Compound & Space group & Case & Theory & Remark & Calculated minimum direct band gap [eV] & observed \\
\hline
elemental selenium (Se) & P3121, trigonal & - & SCAN & doubtful: it relaxed to a cell whose proportions differ from the given one's by over 8% & 1.452 & smallest direct gap = 1.95 eV (at an unstated temperature) \\
Cs3NiF5 & P4/mbm, tetragonal & - & PBE & - & 1.275 & - \\
antifluorite potassium monoxide & - & under uniaxial strain of -0.8% in the [111] direction & LDA & - & 3.060 & - \\
WMoS4 & R3m, rhombohedral & - & PBE & - & 1.578 & WMoS4 (alloy, P63/mmc): smallest direct gap = 1.92 eV (80 K, reflectance) \\
Ge2Si3C5 & Cm, monoclinic & - & PBE0@PBE & - & 3.676 & - \\
Sc4In3YN8 & Pm & - & PBE0 & - & 2.811 & - \\
K2InGaCl6 & Fm-3m, cubic & lattice fixed to that of K2AuGaCl6 & r2SCAN+D3(BJ) & doubtful: the gap is so narrow that the bands may be crossed or inverted & 0.899 & - \\
SnWO5 & Pm & +2.4% uniaxial strain along [001] & HSE06@PBE & - & 2.623 & - \\
Rb2Cu2SeTe & P4mm & - & r2SCAN & - & 0.844 & - \\
alpha-trisilicon tetranitride & - & - & PBE+D3(BJ) & - & 4.751 & optical gap = 5.6 eV (powder, diffuse reflectance edge) \\
TiAsCl & P3m1, trigonal & (0001)-plane biaxial strain: +3%, cell clamped out of plane & GW (G0W0@PBE) & - & 1.605 & - \\
In3PSb2 & I-4m2, tetragonal & under biaxial strain of +1% in the (001) plane & B3LYP & - & 0.277 & - \\
hafnium dioxide (HfO2) & Pca21, orthorhombic & under biaxial strain of +1.5% in the (001) plane & PBEsol & - & 4.473 & unstrained HfO2 (monoclinic, P21/c): smallest direct gap = 5.61 eV (powder, 300 K, diffuse reflectance) \\
zincblende SiGe & - & +2% strain along [111], no Poisson relaxation & HSE06 & - & 2.223 & - \\
InGaO3 & Cm, monoclinic & under uniaxial strain of -0.75% in the [010] direction & PBE0@PBE & - & 3.857 & unstrained InGaO3 (β-Ga2O3 type, C2/m): band gap = 3.3 eV (approximate) \\
MgCd2Te3 & P3m1 & +2% biaxial strain in the (0001) plane & HSE06@PBE & - & 1.693 & - \\